Calculated properties

sellaite (MgF₂), under an applied pressure of 4 GPa by DFT-PBEsol => a 4.573 Å, c-axis lattice parameter 3.031 Å, D_calc 3.264 g/cc, average nearest-neighbor distance 1.958 Å, shortest Mg nearest-neighbour distance 1.958 Å, maximum distance from Mg to its first-shell neighbors 1.981 Å [experiment: MgF2 (P42/mnm) at ambient pressure: a = 4.625, c = 3.052 Å (diffraction), density 3.18 g/cm³ (Irtran 1)]
GaBAs2 (space group P-4m2), -2.4% uniaxial strain along [110] by DFT-PBEsol => a 3.621 Å, c-axis lattice parameter 5.394 Å, D_calc 5.411 g/cc, average nearest-neighbor distance 2.203 Å, shortest As nearest-neighbour distance 2.142 Å, maximum distance from As to its first-shell neighbors 2.385 Å
plattnerite (PbO₂) by DFT-PBEsol => a 5.000 Å, c-axis lattice parameter 3.413 Å, D_calc 9.312 g/cc, average nearest-neighbor distance 2.175 Å, average bond length from Pb to its 6 closest atoms 2.180 Å [experiment: a = 4.95 Å, density 9.643 g/cm³ (293 K)]
rock-salt BaSe (space group Fm-3m) by DFT-PBEsol => a 6.565 Å, D_calc 5.077 g/cc, average nearest-neighbor distance 3.283 Å, shortest Ba nearest-neighbour distance 3.283 Å, maximum distance from Ba to its first-shell neighbors 3.283 Å [experiment: a = 6.6 Å (cubic, 298 K), density 4.937 g/cm³]
Ga4P3As (space group P-4m2) by DFT-PBEsol => a 3.884 Å, c-axis lattice parameter 10.98 Å, D_calc 4.481 g/cc, average nearest-neighbor distance 2.370 Å
ordered Hf₀.₅Zr₀.₅C (space group P4/nmm) by DFT-PBEsol => a 3.280 Å, c-axis lattice parameter 9.275 Å, D_calc 9.777 g/cc, average nearest-neighbor distance 2.304 Å
rock-salt KBr (space group Fm-3m), at 1.5 GPa by DFT-PBEsol => a 6.385 Å, D_calc 3.037 g/cc, average nearest-neighbor distance 3.192 Å, shortest K nearest-neighbour distance 3.192 Å, maximum distance from K to its first-shell neighbors 3.192 Å, volumetric change -7.623 % [experiment: KBr (NaCl type, Fm-3m) at ambient pressure: a = 6.6 Å (298 K); KBr (cubic, Fm-3m) at ambient pressure: density 2.75 g/cm³ (specific gravity)]
α-Ta₂C by DFT-PBEsol => a 3.095 Å, c-axis lattice parameter 4.922 Å, D_calc 15.21 g/cc, average nearest-neighbor distance 2.178 Å, shortest C nearest-neighbour distance 2.178 Å, maximum distance from C to its first-shell neighbors 2.178 Å [experiment: a = 3.091 Å (α, hexagonal), density 15.1 g/cm³ (298 K)]